DFT results

* Al6PAs2Sb3 (P3m1), +0.75% biaxial strain in the (0001) plane: SCAN+rVV10 mean atomic volume 25.7 Å³ per atom
* triclinic NSe2O (P-1), at 1 GPa: rVV10 mean atomic volume 18.4 Å³ per atom
* In2GaAl2Sb5 (R3m), at 1 GPa: DFT (r2SCAN) mean atomic volume 31.0 Å³ per atom
* K2TiCl6 (P-3m1): DFT (r2SCAN) mean atomic volume 26.2 Å³ per atom [expt.: K2TiCl6 (Fm-3m): volume 26.08 Å³/atom (diffraction)]
* Ca3PCl3 (Pm-3m): PET-OMAD-S (machine-learned potential) mean atomic volume 25.4 Å³ per atom [expt.: volume 26.22 Å³/atom (diffraction)]
* trigonal SnGe2O6 (P-31m): DFT (r2SCAN) mean atomic volume 10.1 Å³ per atom
* cubic ReO3 (Pm-3m): DFT-PBEsol mean atomic volume 13.2 Å³ per atom [expt.: volume 13.02 Å³/atom (diffraction)]
* tetragonal Sn8AgCuPd2 (I4/mmm): MACE-MPA-0 (machine-learned potential) mean atomic volume 24.3 Å³ per atom